Calculated properties

| Compound | Space group | System | Method | Remark | Result | lab value |
|---|---|---|---|---|---|---|
| MgPdO$_{3}$ | P2$_{1}$/c, monoclinic | - | HSE | - | theoretical least direct gap 2.97 eV | - |
| VF4 | Pmna | - | Boltzmann equation in r2SCAN+U+rVV10 | without scattering by spins | lattice thermal conductivity in its worst direction at 300 K by the Boltzmann equation in r2SCAN+U 1.31 W/(m K); ratio of the lattice thermal conductivity in r2SCAN+U with dispersion forces at 300 K in the best direction to that in the worst 5.2; mean lattice thermal conductivity at 300 K by the Boltzmann equation in r2SCAN+U 4.28 W/(m K) | - |
| half-Heusler TaPtGa | - | - | HSE | - | theoretical least direct gap 1.65 eV | - |
| Zr$_{8}$Re | C2/m, monoclinic | - | r²SCAN | - | energy of formation -0.06 eV per atom | - |
| HfTe | P-6m2, hexagonal | - | r2SCAN+rVV10 | - | spin polarisation of the current, negative for the minority spin 0.00 %; root-mean-square Fermi velocity 2.94 10⁵ m/s; lowest plasma frequency of any direction 0.84 eV; resistivity times mean free path 224.3 10⁻¹⁶ Ω m²; resistivity times mean free path, along the best axis 217.3 10⁻¹⁶ Ω m²; resistivity times mean free path, along the worst axis 228.0 10⁻¹⁶ Ω m² | - |
| Ge$_{6}$S$_{7}$ | Cmcm, orthorhombic | - | r2SCAN+D4 | - | shear modulus 16 GPa; Young's modulus 40 GPa | - |
| K4Tl4Al6Si6O24ClF | P23 | - | r²SCAN | - | density 3.63 g/cm³; energy above competing phases 14 meV/atom; cohesive energy 5.65 eV/atom | - |
| VTe$_{2}$ | C2/m, monoclinic | - | r2SCAN+rVV10 | - | energy of formation -0.45 eV per atom | - |
| Bi2GeSe4 | R-3m | (0001) surface | r2SCAN+D4 | - | surface energy 0.12 J/m² | - |
| ZnBeTe$_{2}$ | P-4m2, tetragonal | - | r2SCAN+rVV10 | - | volume 25.2 Å³ per atom | - |
| CaW6O12 | R-3 | - | HSE | - | theoretical band gap 2.23 eV | - |
| fcc Ga | - | - | r2SCAN+rVV10 | - | theoretical band gap 0.00 eV | Ga (Cmce): band gap = 0 eV (a metal, no gap) |
| LaAuIn$_{4}$ | Cmcm, orthorhombic | - | r²SCAN | - | energy of formation -0.52 eV per atom | - |
| ScTi2Ru3 | P-3m1 | (10-12) surface | r²SCAN | - | surface energy 2.70 J/m² | - |
| LiCuO$_{2}$ | C2/m, monoclinic | temperature: 300 | Boltzmann equation in r2SCAN+U | - | mean lattice thermal conductivity at 300 K by the Boltzmann equation in r2SCAN+U 15.47 W/(m K); lattice thermal conductivity in r2SCAN+U at 300 K in the worst direction 5.66 W/(m K); ratio of the lattice thermal conductivity in r2SCAN+U at 300 K in the best direction to that in the worst 5.8; mean width of the phonons, as a share of their frequency, in r2SCAN+U at 300 K 3.6 %; share of the lattice thermal conductivity that is tunnelling between modes at 300 K by the Boltzmann equation in r2SCAN+U 2.05 % | - |
| VO(PO4) | P4/n | carriers: holes | PBEsol, with HSE06's band energies | - | holes' density-of-states mass on HSE06's bands 18.22 mₑ | - |
| ZrTiRu$_{2}$Rh$_{2}$Al$_{2}$ | R3m, rhombohedral | - | HSE | - | energy of formation -1.19 eV per atom | - |
| Sc$_{4}$Ge$_{2}$O$_{4}$Te | I4/mmm, tetragonal | - | r²SCAN | - | shear modulus 49 GPa; Young's modulus 126 GPa | - |
| Ni$_{2}$Al$_{3}$Ge | Pn-3m, cubic | (110) slab, spin-paired calculation | r²SCAN | - | surface energy 1.60 J/m² | - |
| Si$_{2}$ON$_{2}$ | Cmc2$_{1}$, orthorhombic | - | r2SCAN, at 300 K with vibrations | - | volume at 300 K with vibrations by r2SCAN 11.96 Å³ per atom | volume = 11.81 Å³/atom (diffraction) |
| Al$_{2}$Si$_{2}$O$_{7}$ | P-1, triclinic | - | r²SCAN | - | Debye mean of the sound speeds 5.79 km/s; highest sound speed in any direction 10.51 km/s; lowest sound speed in any direction 4.44 km/s; acoustic impedance of a polycrystal 29.6 MRayl; least lattice thermal conductivity at 300 K by Cahill's model 1.57 W/(m K) | - |
| AgAl$_{3}$Sb$_{2}$Te$_{2}$ | Pmc2$_{1}$, orthorhombic | - | r2SCAN+rVV10 | - | volume 29.7 Å³ per atom | - |
| CdTe | Pa-3, cubic | (100) slab | r2SCAN+rVV10 | - | surface energy 0.36 J/m² | - |
| α-BiTaO$_{4}$ | - | - | Meep, on r2SCAN with the gap of HSE06 | - | efficiency of a flat lens's zone at 365 nm 82 % | - |
| IrAlSi$_{6}$ | R-3m, rhombohedral | - | r²SCAN | - | net moment 0.00 μB per atom | - |
| CuTi$_{2}$BSe$_{2}$ | P3m1, trigonal | - | r²SCAN | - | net moment 0.00 μB per atom | - |
| HXeF | R3m | - | r2SCAN+rVV10 | - | density 3.99 g/cm³; energy above competing phases 1141 meV/atom; cohesive energy 1.10 eV/atom | - |
| LiGa6Si | R-3m | (11-20) surface | r2SCAN+rVV10 | - | surface energy 0.99 J/m² | - |
| Pb$_{2}$CdGeTe$_{4}$ | R-3m, rhombohedral | - | HSE | - | theoretical least direct gap 1.09 eV | - |
| Lu$_{3}$SnSe$_{2}$ | Immm, orthorhombic | (150) slab | r²SCAN | - | surface energy 0.70 J/m² | - |
| RbNaMgBr$_{2}$Cl$_{2}$ | Pmc2$_{1}$, orthorhombic | - | r²SCAN | - | shear modulus 13 GPa; Young's modulus 32 GPa | - |
| rhombohedral GeSe | R3m | - | r2SCAN+D4 | - | energy of formation -0.19 eV per atom | GeSe (Pnma): formation enthalpy = -50.3 kJ/mol (298.15 K) |